Calculated properties

Within r2SCAN, GdZnGe (space group #194) is found to have a formation energy of -0.74 eV/atom.
Cs2MgF4 (space group #139) was studied in r2SCAN, where its formation energy equals -3.34 eV/atom.
Within r²SCAN+rVV10, Co2TeSe3 (space group #12) is found to have a formation energy of -0.27 eV/atom.
Within r²SCAN+rVV10, Li3Pu2Br8 (space group #2) is found to have a formation energy of -1.79 eV/atom.
Within r²SCAN+U, α-BaV2(P2O7)2 is found to have a formation energy of -2.71 eV/atom.
rhombohedral perovskite KNbO3 was studied in r2SCAN, where its formation energy equals -2.78 eV/atom. Experimentally, KNbO3 (orthorhombic perovskite, Amm2) has a formation enthalpy of -1336 kJ/mol (powder, 298 K, oxide melt solution calorimetry with thermochemical cycle).
Within r²SCAN+rVV10, LaPS4 (space group P21/m) is found to have a formation energy of -1.28 eV/atom.
Within r2SCAN, NiPt3 (space group #62) is found to have a formation energy of -0.04 eV/atom.